Simulation summary

compound & symmetry & case & experiment & functional & remark & result \\
\hline
S2 Se4 Sn3 & - & 2D sheet, +0.8% biaxial strain in its plane & - & DFT (PBEsol) & doubtful & electron affinity 5.18 eV \\
BC2N & P2221 & -2.4% biaxial strain in the (010) plane, other dimensions held & - & DFT (PBE) & - & static dielectric constant ε0 6.6 \\
B1 N1 & No. 187 & - & B1 N1 (F-43m): volume = 5.91 Å³/atom (diffraction) & DFT-LDA & - & average volume per atom 8.6 A^3/atom \\
HfZr4TiN6 & Cm & -1.2% biaxial strain in the (100) plane & - & DFT (PBE) & - & lattice parameter a 12.26 angstrom; b 3.116 angstrom; c-axis length 7.608 angstrom; crystal density 8.113 g/cm³; mean NN distance 2.226 angstrom; minimum distance from Zr to its nearest neighbors 2.230 angstrom \\
Br1 Li1 & - & 2D sheet & - & DFT (PBEsol) & - & electron affinity 1.98 eV \\
Au2 S4 Si1 Zn1 & No. 121 & at 6 GPa & - & HSE06@PBE & - & computed energy band gap 1.53 eV \\
MnCo6Pt & P4/mmm & - & - & DFT (r2SCAN) & - & net magnetization 1.85 μB per atom \\
Mo1 S4 W1 & No. 12 & - & - & PBE+D3(BJ) & - & average volume per atom 17.4 A^3/atom \\
Al2 As1 In2 Sb3 & No. 44 & at 0.5 GPa & - & DFT (r2SCAN) & - & DOS within ~0.2 eV of EF 0.443 states/eV per atom \\
In4 Mg1 O8 Zn1 & No. 216 & - & - & PW91 & - & B0 135 GPa \\
La2CoSnO6 & P4/mmm & at 3 GPa & - & DFT (PBEsol) & doubtful & highest spin magnetic moment among all atomic sites 0.532 μ_B \\
Mo1 Se1 Te1 & - & 2D sheet & - & DFT (r2SCAN) & - & enthalpy of formation -0.48 eV per atom \\
Co1 Mn1 Ni3 Pd3 & No. 115 & -2% biaxial strain in the (001) plane & - & CHGNet 0.3.0 (machine-learned potential) & - & average volume per atom 12.8 A^3/atom \\
B2 AuMg & - & - & - & DFT (PBEsol) & doubtful & average band velocity magnitude at EF 13.44 10⁵ m/s \\
Mg1 O2 Zn1 & No. 156 & +3% biaxial strain in the (0001) plane, other dimensions held & - & GLLB-SC & doubtful & harmonic average of the effective mass of holes over crystal directions 0.817 m0 \\
O5 P1 W1 & No. 62 & - & O5 P1 W1 (Pna21): volume = 13.67 Å³/atom (diffraction) & PET-OMAD-S (machine-learned potential) & - & average volume per atom 14.2 A^3/atom \\
InAlSe3 & R32 & - & - & MACE-MPA-0+D3(BJ) (machine-learned potential) & - & lowest zone-center optical phonon frequency (negative if imaginary) 49.26 cm-1 \\
Ag1 Ni2 Sn1 & No. 225 & on the lattice of Ni2PdSn & - & optB88-vdW & - & DOS(EF) 0.556 states/eV per atom; average band velocity magnitude at EF 6.267 10⁵ m/s \\
I2 K1 Li1 O8 & No. 166 & - & - & MACE-MPA-0 (machine-learned potential) & - & lowest zone-center optical phonon frequency (negative if imaginary) -64.26 cm-1 \\
Cs2 Mn1 S2 & No. 72 & - & - & DFT-LDA & doubtful & harmonic average of the effective mass of holes over crystal directions 1.877 m0 \\
C2 Ti1 V1 W1 & No. 160 & +2.4% biaxial strain in the (0001) plane & - & DFT (r2SCAN) & - & average volume per atom 11.5 A^3/atom \\
Hf1 O4 Sn1 & No. 113 & -1.5% uniaxial strain along [110] & - & rev-vdW-DF2 & - & computed lowest direct bandgap 2.663 eV \\
BeO & F-43m & - & BeO (bromellite, P63mc): formation enthalpy = -145.7 kcal/mol & SevenNet-0+D3(BJ) (machine-learned potential) & - & enthalpy of formation -2.80 eV per atom \\
O1 Sn1 & No. 31 & -2.4% biaxial strain in the (010) plane & - & rVV10 & - & lowest zone-center optical phonon frequency (negative if imaginary) 93.70 cm-1 \\
Cd3S2Se & P3m1 & at 3 GPa & - & Stillinger-Weber (force field) & - & stiffness matrix element C44 37.32 GPa; Poisson's ratio (Voigt–Reuss–Hill average) 0.251; polycrystalline P-wave velocity 4.701 km/s; aggregate shear-wave velocity VS 2.712 km/s; Debye temperature from elastic constants 308.5 K \\
S2 Sn1 Zn1 & No. 187 & - & - & rev-vdW-DF2 & - & average volume per atom 27.3 A^3/atom \\
Mo1 Se2 Te2 W1 & No. 156 & -0.8% uniaxial strain along [1-100] & - & hybrid DFT (HSE06) & - & computed lowest direct bandgap 1.718 eV \\
As1 Ta1 & No. 109 & +3% biaxial strain in the (110) plane & - & PET-OMat-S (machine-learned potential) & - & average volume per atom 18.5 A^3/atom \\
Y2InGaO6 & P-6m2 & - & - & DFT (PBEsol) & - & harmonic average of the effective mass of holes over crystal directions 1.148 m0 \\
Pb3 S2 Se1 & No. 71 & -0.75% uniaxial strain along [100] & - & optB88-vdW & without LO-TO splitting & highest phonon wavenumber at q = 0 (without LO–TO splitting) 194 cm-1 \\
4H-SnS2 & - & -1.6% biaxial strain in the (0001) plane & unstrained SnS2 (P-3m1): electronic permittivity = 5.7 (along c) & r2SCAN+D3(BJ) & - & average high-frequency dielectric constant 7.065 \\
Cu1 Li2 N1 & No. 156 & +4.5% uniaxial strain along [11-20] & - & PET-MAD-S 1.6 (machine-learned potential) & - & average volume per atom 11.0 A^3/atom \\